TiHfCN (P4/mmm, #123) was studied in DFT-PBEsol, where its electronic density of states near the Fermi level (within about 0.2 eV) equals 0.301 states/eV per atom and its mean Fermi speed equals 6.585 10⁵ m/s.
Al2SbAs (P-4m2, #115) was studied in DFT-r2SCAN, where its stiffness matrix element C13 equals 46.91 GPa, its stiffness matrix element C33 equals 99.59 GPa, its stiffness matrix element C44 equals 47.97 GPa, its polycrystalline Poisson's ratio ν (Hill average) equals 0.255, its empirically predicted hardness H_V equals 5.717 GPa and its polycrystalline longitudinal sound velocity equals 5.367 km s⁻¹.
Within DFT-r2SCAN, CdMn2O4 (I41/a, #88) (on the lattice of MgMn2O4) is found to have a ⟨d_NN⟩ of 1.908 Å and a mean Cd-site bond distance (CN = 4) of 2.086 Å.
SnSi7 (I-42m, #121) was studied in r2SCAN+rVV10, where its hole effective mass (harmonic mean over directions) equals 0.203 m_e, its Hill-averaged shear modulus G_H equals 60.35 GPa, its E_VRH equals 147.8 GPa, its stiffness matrix element C11 equals 150.7 GPa and its stiffness matrix element C12 equals 58.86 GPa.
GaBAsSb (R3m, #160) was studied in DFT-PBE (remark: without LO-TO splitting), where its highest Γ-point phonon frequency equals 590 cm^-1.
Ta2W2MoN5 (C2, #5) was studied in DFT-PBE (remark: doubtful: it includes the strain energy of another functional's geometry), where its E_form equals -0.56 eV/atom.
Within revPBE, CdCo3O4 (P3m1, #156) is found to have a largest atomic spin magnetic moment of 2.493 μB.
Within PBEsol+D3(BJ), a sheet of InGaS2 (remark: doubtful) is found to have an ionization potential (IP) of 6.14 eV.
InBi (F-43m, #216) (-2.4% biaxial strain in the (110) plane) was studied in DFT (LDA) (remark: doubtful), where its electronic density of states near the Fermi level (within about 0.2 eV) equals 0.135 states/eV per atom.
TaSi5C5Sn (P3, #143) was studied in PET-OMat-S (machine-learned potential), where its E_form equals 0.38 eV/atom.
Within DFT (LDA), GeSi2N4 (P21/m) (-1% biaxial strain in the (001) plane) (remark: doubtful) is found to have an electron effective mass m* of 0.58 m_e.
TiWO5 (I4mm, #107) was studied in r2SCAN+rVV10 (remark: doubtful), where its electron effective mass m* equals 0.41 m_e.
Within DFT-PBEsol, Ge3Si (P3m1) (+3.6% uniaxial strain along [11-20]) is found to have a mean atomic volume of 22.6 Å³ per atom.
Within WC, CdZnGe2O6 (R3, #146) is found to have an E_form of -1.66 eV/atom.
Within DFT-PBE, In2As3Al3N8 (Pm) is found to have a mean As-site bond distance (CN = 4) of 2.231 Å.
Experimentally, unstrained Si (phase not stated) has an electron mass of 0.19 m_e (smallest effective mass). Within DFT-PBE, open-framework Si (Si24) (-1.2% uniaxial strain along [010]) is found to have an electron effective mass m* of 0.31 m_e.
Ru3RhCo2Al6 (Cmmm, #65) (+1.6% biaxial strain in the (001) plane) was studied in DFT (LDA), where its computed band gap equals 0.00 eV.
cubic perovskite CsCaF3 (Pm-3m, #221) (+1% biaxial strain in the (001) plane) was studied in PET-OMAD-S+D3(BJ) (machine-learned potential), where its energy relative to the unstrained structure equals 1.408 meV/atom and its average of the two in-plane principal stresses (tension taken as positive) equals 1.242 GPa.
Within optB88-vdW, SnGeO2 (Cmc21, #36) is found to have a computed direct band gap of 1.996 eV.
Within DFT-PBEsol, K2PtC2 (P-3m1, #164) (+2% biaxial strain in the (0001) plane) (remark: doubtful: the differences between the cells may be largely numerical noise or rounding) is found to have an electron effective mass m* of 0.23 m_e.
Within GFN1-xTB (tight binding), NbWS4 (Cm) (-1.2% biaxial strain in the (100) plane) is found to have a mean atomic volume of 16.0 Å³ per atom.
Experiment gives unstrained Si3N4 (P63/m) a volume of 10.39 Å³/atom (200 K, diffraction). Within DFT-PBEsol, beta-Si3N4 (P63/m, #176) (-1.6% biaxial strain in the (10-10) plane) is found to have a mean atomic volume of 10.3 Å³ per atom.
HfZrSi4N6 (P3m1, #156) was studied in DFT-PBEsol, where its mean atomic volume equals 10.4 Å³ per atom.
In2AsP (P3m1, #156) was studied in rSCAN, where its computed band gap equals 0.52 eV.